KZrSbO5 [C2/c] / r²SCAN (remark: without LO-TO splitting) / top zone-centre optical mode: 854 cm^-1
LaPtCu2 [R3m], on the lattice of LaNiCu2 / PET-OMat-S (machine-learned potential) (remark: without LO-TO splitting) / top zone-centre optical mode: 246 cm^-1
Ga5SbAs4 [No. 82] / HSE (remark: without LO-TO splitting) / top zone-centre optical mode: 263 cm^-1
α-boron [No. 166] / PET-OMAD-S (machine-learned potential) (remark: without LO-TO splitting) / top zone-centre optical mode: 1144 cm^-1
CaZrSi2O7 [No. 5] / r²SCAN (remark: without LO-TO splitting) / top zone-centre optical mode: 1039 cm^-1
SrSnSSe [No. 123], at the lattice parameters of SrPbSSe / r²SCAN (remark: without LO-TO splitting) / top zone-centre optical mode: 201 cm^-1
HfNbN2 [No. 194] / optPBE-vdW (remark: without LO-TO splitting) / top zone-centre optical mode: 518 cm^-1
WN2 [Fd-3m] / GGA-PBEsol (remark: without LO-TO splitting) / top zone-centre optical mode: 1232 cm^-1
ZnO [F-43m], -2.4% uniaxial strain along [001] / GGA-PBEsol (remark: without LO-TO splitting) / top zone-centre optical mode: 392 cm^-1 [experimental value: unstrained ZnO (P63mc): highest zone-centre phonon 551.7 cm⁻¹ (single crystal, 10 K, inelastic neutron scattering)]
Rb3BAs2 [No. 15], applied [001]–[010] shear of +3.6% / r²SCAN (remark: without LO-TO splitting) / top zone-centre optical mode: 992 cm^-1
AuSn [P-6m2] / PET-OMat-S (machine-learned potential) (remark: without LO-TO splitting) / top zone-centre optical mode: 108 cm^-1
NaLi3Be2S4 [No. 8], pressure: 2 GPa / r²SCAN (remark: without LO-TO splitting) / top zone-centre optical mode: 616 cm^-1
Hf3PtAl3Si2 [No. 189] / GGA-PBEsol (remark: without LO-TO splitting) / top zone-centre optical mode: 362 cm^-1
TaCuGeSi [P4/nmm] / HSE (remark: without LO-TO splitting) / top zone-centre optical mode: 333 cm^-1
Rh2CuAl [No. 225] / LDA (remark: without LO-TO splitting) / top zone-centre optical mode: 317 cm^-1
Sr2OPo [No. 129], applied [001]–[110] shear of +1.5% / GGA-PBEsol (remark: without LO-TO splitting) / top zone-centre optical mode: 382 cm^-1